Calculated properties

As4 K5 (C2/m, No. 12) was studied in DFT (PBEsol), where its enthalpy of formation equals -0.43 eV/atom. In the lab, As4 K5 (C2/m) shows a formation enthalpy of -452.7 kJ/mol (298 K).
Within DFT (r2SCAN), La2Zn17 (R-3m) is found to have an enthalpy of formation of -0.30 eV/atom. When La2Zn17 (R-3m) is measured, the formation enthalpy is -473 kJ/mol (give or take 0.036, at 298 K, by solution calorimetry in tin).
Ni5Al4Se12 (P2/m) was studied in r2SCAN+rVV10, where its enthalpy of formation equals -0.62 eV/atom.
Ag16Cd7PdSi8Se24S8 (Cm) was studied in r2SCANh, where its enthalpy of formation equals -0.48 eV/atom.
Within DFT (r2SCAN), Mo1 Tc2 V6 (I4/mmm, No. 139) is found to have an enthalpy of formation of -0.29 eV/atom.
Within DFT (r2SCAN), elpasolite cesium sodium scandium chloride is found to have an enthalpy of formation of -2.41 eV/atom.
Within DFT (r2SCAN), Ge16 Hf7 O48 Os1 (P2, No. 3) is found to have an enthalpy of formation of -2.29 eV/atom.
Within hybrid DFT (HSE06), Mg2SiO4 (magnesium orthosilicate) (Imma, No. 74) is found to have an enthalpy of formation of -2.88 eV/atom. In the lab, Mg2SiO4 (forsterite, Pnma) shows a formation enthalpy of -2176.9 kJ/mol (298 K).
Ba2 Hf1 K1 O7 Ta1 (P4/mmm, No. 123) was studied in DFT (r2SCAN), where its enthalpy of formation equals -3.24 eV/atom.
Within DFT (PBEsol), Nb3WIr2Pt6 (Pmm2) is found to have an enthalpy of formation of -0.61 eV/atom.
BeCrO4 (I-4) was studied in r2SCAN+rVV10, where its enthalpy of formation equals -2.12 eV/atom.
I18 Pb8 Tb18 Zn1 (P-3m1, No. 164) was studied in r2SCAN+rVV10, where its enthalpy of formation equals -1.22 eV/atom.
Ge1 Hf1 Na2 O5 (P212121, No. 19) was studied in r2SCAN+rVV10, where its enthalpy of formation equals -2.60 eV/atom.
Ag1 Cu2 S2 Ta1 Te2 (Cmm2, No. 35) was studied in DFT (r2SCAN), where its enthalpy of formation equals -0.50 eV/atom.
BaTe (P-3m1) was studied in r2SCAN+rVV10, where its enthalpy of formation equals -2.08 eV/atom. In experiments on BaTe (Fm-3m), the formation enthalpy is -269.6 kJ/mol.
Within DFT (r2SCAN), Cu1 Lu1 Mg1 (P-62m, No. 189) is found to have an enthalpy of formation of -0.19 eV/atom.
Within r2SCAN+rVV10, K3 O1 Sb1 (Cm, No. 8) is found to have an enthalpy of formation of -1.08 eV/atom.
NaSr3GeSe3 (I-43m) was studied in r2SCANh, where its enthalpy of formation equals -1.79 eV/atom.
Within DFT (r2SCAN), HfPd2Zn (I4/mmm) is found to have an enthalpy of formation of -0.70 eV/atom.
Within hybrid DFT (HSE06), PbSiO3 (lead metasilicate) (P2/c, No. 13) is found to have an enthalpy of formation of -2.23 eV/atom. When it is measured, the formation enthalpy is -273.83 kcal/mol (alamosite).
N5 Na1 Sc5 (P4/mmm, No. 123) was studied in DFT (r2SCAN), where its enthalpy of formation equals -1.85 eV/atom.
In7 P8 S32 Tl1 (I-4, No. 82) was studied in HSE06+D3, where its enthalpy of formation equals -0.44 eV/atom.
Within r2SCAN+rVV10, VSb3O6(SO4)4 (P1) is found to have an enthalpy of formation of -1.50 eV/atom.
Within r2SCAN+rVV10, RhSbS (P213) is found to have an enthalpy of formation of -0.69 eV/atom.